DFT results

Measurements on Mg0.25Zn0.75O (alloy, P63mc) find a band gap of 3.83 eV (film, optical absorption). According to vdW-DF3-opt1, a neutral oxygen vacancy (V<sub>O</sub>) (next to 1 Mg and 5 Zn) in ordered Mg<sub>0.25</sub>Zn<sub>0.75</sub>O [No. 65] (calculated in a cell of 32 atoms) (remark: doubtful: the result may owe much to the strain of another method's geometry) has a theoretical width of the largest electronic gap close to E<sub>F</sub> of 1.140 eV and a theoretical ε(lowest unoccupied) − ε(highest occupied) of 1.140 eV. According to HSE06+SOC, Rh substituting for Mo in 3R-MoS2 [R3m] (1 in 16) has a theoretical width of the largest electronic gap close to E<sub>F</sub> of 0.859 eV, a theoretical ε(lowest unoccupied) − ε(highest occupied) of 0.859 eV, a M<sub>tot</sub> per cell of 2.982 μB, a highest spin magnetic moment among all atomic sites of 0.585 μB and a magnitude of the largest atomic orbital magnetic moment of 0.044 μB. According to DD-RSH-CAM, neutral antisite antimony on the boron sublattice (Sb<sub>B</sub>) in GaBPSb [No. 156] (calculated in a cell of 36 atoms) (remark: doubtful) has a theoretical width of the largest electronic gap close to E<sub>F</sub> of 0.370 eV and a theoretical ε(lowest unoccupied) − ε(highest occupied) of 0.370 eV. At the HSE06 hybrid DFT level, indium-site germanium (Ge<sub>In</sub>) (site 1 of 7) in a sheet of GaIn<sub>7</sub>Se<sub>5</sub>S<sub>3</sub> (1/14 substitution) shows a theoretical width of the largest electronic gap close to E<sub>F</sub> of 1.667 eV and a theoretical ε(lowest unoccupied) − ε(highest occupied) of 0.000 eV. At the HSE06 hybrid DFT level, a neutral interstitial oxygen atom (O<sub>i</sub>) in AgTiF<sub>6</sub> [No. 2] (calculated in a cell of 32 atoms) (remark: doubtful) shows a theoretical width of the largest electronic gap close to E<sub>F</sub> of 2.286 eV. At the r2SCAN meta-GGA level, a neutral Zn vacancy (site 2 of 4) in Hg2Zn2SeTe3 [Pm] (32-atom cell) shows a theoretical width of the largest electronic gap close to E<sub>F</sub> of 0.366 eV and a theoretical ε(lowest unoccupied) − ε(highest occupied) of 0.000 eV. At the HSE06 hybrid DFT level, a neutral hydrogen vacancy (V<sub>H</sub>) (site 2 of 3) in cesium octahydrotriborate [No. 63] (calculated in a cell of 72 atoms) shows a theoretical width of the largest electronic gap close to E<sub>F</sub> of 2.576 eV, a theoretical ε(lowest unoccupied) − ε(highest occupied) of 2.358 eV, a M<sub>tot</sub> per cell of 1 μB and a highest spin magnetic moment among all atomic sites of 0.100 μB. According to DD-RSH-CAM, Pd<sub>3</sub>K<sub>2</sub>Se<sub>4</sub> [No. 70] has a theoretical width of the largest electronic gap close to E<sub>F</sub> of 2.090 eV and a theoretical ε(lowest unoccupied) − ε(highest occupied) of 2.090 eV. At the rev-vdW-DF2 level, Al<sub>3</sub>Ga<sub>5</sub>TeSe<sub>7</sub> [No. 156] shows a theoretical width of the largest electronic gap close to E<sub>F</sub> of 0.504 eV and a theoretical ε(lowest unoccupied) − ε(highest occupied) of 0.504 eV. According to HSE06 hybrid DFT, zinc-site aluminum (Al<sub>Zn</sub>) (site 3 of 5) in Zn<sub>5</sub>CdS<sub>3</sub>Se<sub>3</sub> [No. 8] (1/15 substitution) has a theoretical width of the largest electronic gap close to E<sub>F</sub> of 2.487 eV and a theoretical ε(lowest unoccupied) − ε(highest occupied) of 0.000 eV. At the optB86b-vdW level, SnZn<sub>2</sub>SiN<sub>4</sub> [No. 82] shows a theoretical width of the largest electronic gap close to E<sub>F</sub> of 1.486 eV and a theoretical ε(lowest unoccupied) − ε(highest occupied) of 1.486 eV. At the HSE06 hybrid DFT level, nitrogen-site germanium (Ge<sub>N</sub>) in cesium nitrite [No. 152] (doped with 5.56% germanium) (remark: doubtful) shows a theoretical width of the largest electronic gap close to E<sub>F</sub> of 2.230 eV. At the DFT (PBEsol) level, a neutral silver self-interstitial (Ag<sub>i</sub>) in Ag<sub>3</sub>FrS<sub>2</sub> [No. 164] (calculated in a cell of 36 atoms) (remark: doubtful: the moment doesn't fit the electron count, so bands are partly filled on this k-mesh) shows a theoretical width of the largest electronic gap close to E<sub>F</sub> of 0.870 eV and a theoretical ε(lowest unoccupied) − ε(highest occupied) of 0.000 eV. According to r2SCAN0, LiNbO2 [P63/mmc] has a theoretical width of the largest electronic gap close to E<sub>F</sub> of 3.167 eV and a theoretical ε(lowest unoccupied) − ε(highest occupied) of 3.167 eV. When Ga0.75Al0.25As (alloy, F-43m) is measured, the band gap is 1.81 eV (film, 300 K, direct, reflectivity). At the DFT-LDA level, ordered Ga<sub>0.75</sub>Al<sub>0.25</sub>As [No. 8] shows a theoretical width of the largest electronic gap close to E<sub>F</sub> of 0.482 eV and a theoretical ε(lowest unoccupied) − ε(highest occupied) of 0.482 eV. At the HSE06+D3(BJ) level, hafnium-site bismuth (Bi<sub>Hf</sub>) in TiZrHf<sub>2</sub>Se<sub>8</sub> [No. 12] (1/8 substitution) shows a theoretical width of the largest electronic gap close to E<sub>F</sub> of 0.787 eV and a theoretical ε(lowest unoccupied) − ε(highest occupied) of 0.000 eV. At the HSE06 hybrid DFT level, a neutral oxygen vacancy (V<sub>O</sub>) (site 3 of 3) in MoEuO<sub>4</sub>Cl [No. 12] (calculated in a cell of 28 atoms) (remark: doubtful) shows a theoretical width of the largest electronic gap close to E<sub>F</sub> of 2.092 eV. According to PBE0+SOC, a neutral Te vacancy (site 6 of 8) in BeCd2Zn5Te8 [R3m] (48-atom cell) has a theoretical width of the largest electronic gap close to E<sub>F</sub> of 1.893 eV and a theoretical ε(lowest unoccupied) − ε(highest occupied) of 1.893 eV. At the r2SCAN+D3(BJ) level, Ga<sub>8</sub>Te<sub>4</sub>Se<sub>3</sub>S [No. 1] shows a theoretical width of the largest electronic gap close to E<sub>F</sub> of 0.804 eV and a theoretical ε(lowest unoccupied) − ε(highest occupied) of 0.804 eV. According to PBEsol+U, CuBO<sub>2</sub> [No. 122] has a theoretical width of the largest electronic gap close to E<sub>F</sub> of 2.423 eV and a theoretical ε(lowest unoccupied) − ε(highest occupied) of 2.423 eV. According to HISS, neutral antisite gallium on the phosphorus sublattice (Ga<sub>P</sub>) in Al<sub>2</sub>Ga<sub>4</sub>PAs<sub>5</sub> [No. 146] (calculated in a cell of 48 atoms) has a theoretical width of the largest electronic gap close to E<sub>F</sub> of 1.027 eV and a highest spin magnetic moment among all atomic sites of 0.220 μB. According to HSE06 hybrid DFT, a neutral oxygen self-interstitial (O<sub>i</sub>) in InBi<sub>2</sub>O<sub>4</sub>F [No. 12] (calculated in a cell of 24 atoms) has a theoretical width of the largest electronic gap close to E<sub>F</sub> of 3.450 eV and a theoretical ε(lowest unoccupied) − ε(highest occupied) of 3.450 eV. At the r2SCAN meta-GGA level, mercury-site silver (Ag<sub>Hg</sub>) in ZnHgCdS<sub>3</sub> [No. 4] (1/6 substitution) shows a theoretical width of the largest electronic gap close to E<sub>F</sub> of 1.221 eV and a theoretical ε(lowest unoccupied) − ε(highest occupied) of 0.000 eV. When InN (F-43m) is measured, the band gap is 0.61 eV (zincblende, direct). At the HISS level, cubic indium nitride shows a theoretical width of the largest electronic gap close to E<sub>F</sub> of 1.288 eV and a theoretical ε(lowest unoccupied) − ε(highest occupied) of 1.288 eV.